| Formula | Symmetry | System | Method | Remark | Result | expt. |
|---|---|---|---|---|---|---|
| Na2PtC6N6 | P-31m | +1% biaxial strain in the (0001) plane | DFT-HSE06 | - | cell parameter a 6.758 Å; lattice parameter c 6.663 Å; mass density 2.503 g/cc; mean NN distance 1.400 Å; distance from carbon to the closest atom in its first coordination shell 1.156 Å; longest C bond length in the first coordination shell 1.156 Å | - |
| NiSb2W | P63/mmc | - | DFT-r2SCAN | - | cell parameter a 3.787 Å; lattice parameter c 12.07 Å; mass density 10.77 g/cc; mean NN distance 2.614 Å | - |
| O2Pb2Se2Zr | I4/mmm | uniaxial [110] strain of +2% | DFT-HSE06 | - | cell parameter a 4.229 Å; lattice parameter c 16.15 Å; mass density 8.001 g/cc; mean NN distance 2.558 Å; distance from lead to the closest atom in its first coordination shell 3.016 Å; longest Pb bond length in the first coordination shell 3.152 Å | - |
| cubic LAO | Pm-3m | - | DFT-r2SCAN | - | cell parameter a 3.784 Å; mass density 6.556 g/cc; mean NN distance 2.049 Å; distance from oxygen to the closest atom in its first coordination shell 1.892 Å; longest O bond length in the first coordination shell 1.892 Å | a = 3.78 Å (perovskite); LaAlO3 (perovskite, R-3c): density = 6.532 g/cm³ (from unit-cell volume) |
| NbW | I41/amd | - | DFT-r2SCAN | - | cell parameter a 4.557 Å; lattice parameter c 6.455 Å; mass density 13.71 g/cc; mean NN distance 2.792 Å | - |
| I4Li2Mg | Cmmm | - | DFT-HSE06 | - | cell parameter a 8.549 Å; b-axis length 12.02 Å; lattice parameter c 4.201 Å; mass density 4.201 g/cc; mean NN distance 2.942 Å | - |
| O6RuSr3 | C2/m | uniaxial [100] strain of -1% | DFT-r2SCAN | - | cell parameter a 9.909 Å; b-axis length 5.878 Å; lattice parameter c 5.990 Å; mass density 5.216 g/cc; mean NN distance 2.089 Å; distance from strontium to the closest atom in its first coordination shell 2.402 Å | - |
| anti-Ruddlesden–Popper Bi2Ca4O | - | - | DFT-HSE06 | - | cell parameter a 4.744 Å; lattice parameter c 16.55 Å; mass density 5.297 g/cc; mean NN distance 2.717 Å; distance from calcium to the closest atom in its first coordination shell 2.372 Å; longest Ca bond length in the first coordination shell 2.705 Å | a = 4.719 Å |
| CrGa | Pm-3m | - | DFT-PBEsol | - | cell parameter a 3.017 Å; mass density 7.364 g/cc; mean NN distance 2.612 Å; distance from chromium to the closest atom in its first coordination shell 2.612 Å; longest Cr bond length in the first coordination shell 2.612 Å | - |
| B4V3 | Immm | pressure: 2 GPa | DFT-r2SCAN | - | cell parameter a 2.964 Å; b-axis length 3.021 Å; lattice parameter c 13.14 Å; mass density 5.537 g/cc; mean NN distance 1.948 Å; distance from boron to the closest atom in its first coordination shell 1.722 Å | B4V3 (Immm): a = 2.982, b = 3.06, c = 13.225 Å (295 K, diffraction, on the paper's own axes); B4V3 (Immm) at ambient pressure: density = 5.427 g/cm³ (X-ray density) |
| Bi3Pd8SbSr4 | Fmm2 | ε_biax = -1.5% in the (010) plane | DFT-r2SCAN | - | cell parameter a 9.382 Å; b-axis length 14.57 Å; lattice parameter c 11.25 Å; mass density 8.427 g/cc; mean NN distance 2.812 Å; distance from antimony to the closest atom in its first coordination shell 2.705 Å | - |
| FeHfO9RuSr3 | P3m1 | - | DFT-r2SCAN | doubtful | cell parameter a 5.552 Å; lattice parameter c 6.819 Å; mean NN distance 2.091 Å | - |